First-principles data

ordered PbSe0.5Te0.5 (11-20) [R-3m, rhombohedral], 6.6 Å film by HSE03 (remark: doubtful: the step to a band edge, which was taken from another method's bands, may not hold here) => work function 4.5 eV
W2MoS5Se [Cm, monoclinic], two-dimensional structure, 1 layer by LDA (remark: doubtful) => ionization potential 6.0 eV
SnSb2Te4 [R-3m, rhombohedral], two-dimensional structure, 2 layers by HSEsol => ionization potential 5.0 eV
rutile ruthenia (001), 6.2 Å film by PET-OMat-S (machine-learned potential) => surface energy 1.7 J/m²
ordered SrHf0.5Zr0.5O3 [C2/m, monoclinic] by GGA-PBE => density 6.392 g/cm³, mean distance to the nearest neighbour 2.179 Å, lattice constant a 10.08 Å, lattice constant b 5.846 Å, lattice constant c 5.855 Å, β of the conventional cell 125.5 °
alpha-calcium dihydride (100), 11.8 Å film by PBE+D3 (remark: doubtful: it includes the strain energy of another functional's geometry) => surface energy 0.8 J/m²
cristobalite-type BPO4 [I-4], neutral B vacancy, 30-atom cell, from the pure elements by MACE-MPA-0 (machine-learned potential) => defect formation energy 11.1 eV
ordered CoGe0.25Si0.75 [R3, rhombohedral], neutral Co antisite on the Ge site (Co_Ge), 32-atom cell, from the pure elements by optB86b-vdW (remark: doubtful: it includes the strain energy of another functional's geometry) => defect formation energy 1.1 eV
InS [R3m], sheet, 2 layers by PBE+D3(BJ) => computed smallest direct gap 1.390 eV [experimental value: bulk InS (β, orthorhombic): smallest direct gap 2.58 eV]
lithium metaniobate (LiNbO3) [R3m, rhombohedral] by MACE-MPA-0 (machine-learned potential) => volume 13 Å³ per atom [experimental value: LiNbO3 (R3c): volume 10.62 Å³/atom (293 K, diffraction)]
LaNiGa2 [Cmmm] by GGA-PBE => volume 20 Å³ per atom
BaCa3F4Cl4 [I4mm] by r²SCAN => volume 19 Å³ per atom
ordered Ti0.5Hf0.5WSi2 [Pmm2, orthorhombic], neutral Ti antisite on the Hf site (Ti_Hf), 32-atom cell by LDA => mean outward shift of the defect site's first shell of neighbours -0.038 Å, largest shift of a host atom 0.060 Å
NaHg2 intermetallic, (10-10)-cut slab, about 14 Å thick by BLYP => density of states within about 0.2 eV of the Fermi level 0.324 states/eV per atom
CuPt-ordered GaP0.5As0.5, neutral Ga antisite on the P site (Ga_P), 28-atom cell, from the pure elements by SCAN (remark: doubtful: it includes the strain energy of another functional's geometry) => defect formation energy 2.6 eV
BiSbSeTe2, neutral vacant Sb site (Va_Sb) in a sheet, 35-atom cell, from the pure elements by PET-OMat-S (machine-learned potential) => defect formation energy 1.7 eV
GeHfO4 (010) [P21/m, monoclinic], 3.9 Å film by GGA-PBEsol => ionization potential 7.7 eV
WSTe [P63mc], sheet, 5 layers by vdW-DF-cx (remark: doubtful) => work function 3.3 eV
titanium aluminum nitride Ti2AlN [Cmcm, orthorhombic], neutral vacant N site (Va_N), under -0.5% of biaxial strain in the (10-10) plane (on the ordered crystal's own axes), 32-atom cell by r²SCAN+rVV10 => density of states within about 0.4 eV of the Fermi level 0.511 states/eV per atom
NbAlMo intermetallic [P3m1, trigonal], (11-20) slab, 11.3 Å film by PET-MAD-S 1.6 (machine-learned potential) => surface energy 2.4 J/m²
ordered Ga0.6In0.4Sb (11-20) [R3m, rhombohedral], 4.4 Å film by GGA-PBEsol => surface energy 0.4 J/m²
ordered Sn0.5Ge0.5Bi2Se4 [Cm, monoclinic] by r²SCAN+D3(BJ) => volume 28 Å³ per atom
hafnium aluminum niobium carbide Hf4AlNbC6 [C2, monoclinic] by optB88-vdW => computed band gap 0.0 eV
Fe2Co3 [I4/mmm] by PW91 => net moment 2.1 μB per atom